Computed values

We ran DFT (r2SCAN) on Li2Ag5Cd in Pbam and found that its E$_{form}$ is -0.1 eV atom⁻¹.
We ran r2SCAN+rVV10 on SrEr$_{2}$Se$_{4}$ in P2/m and found that its E$_{form}$ is -2.2 eV atom⁻¹.
When Y$_{4}$CuTe$_{3}$ in Cmmm is calculated with DFT (r2SCAN), the E$_{form}$ is -1.2 eV atom⁻¹.
When Ba$_{2}$GeN in Pnma is calculated with r2SCAN+rVV10, the E$_{form}$ is -0.7 eV atom⁻¹.
When Y$_{5}$Ni$_{2}$Te$_{2}$ in Cmcm is calculated with DFT (r2SCAN), the E$_{form}$ is -0.9 eV atom⁻¹.
We ran HSE06+D3 on TiSn3O8 in Immm and found that its E$_{form}$ is -2.1 eV atom⁻¹.
We ran optB86b-vdW on bismuth monotelluride (BiTe) in P$\bar{3}$m1 and found that its E$_{form}$ is -0.2 eV atom⁻¹. Measurements on it find a formation enthalpy of -34 kJ/mol (298 K, EMF of concentration cells).
We ran r2SCAN+rVV10 on ordered ZnTe$_{0.75}$Se$_{0.25}$ in Pmm2 and found that its E$_{form}$ is -0.6 eV atom⁻¹.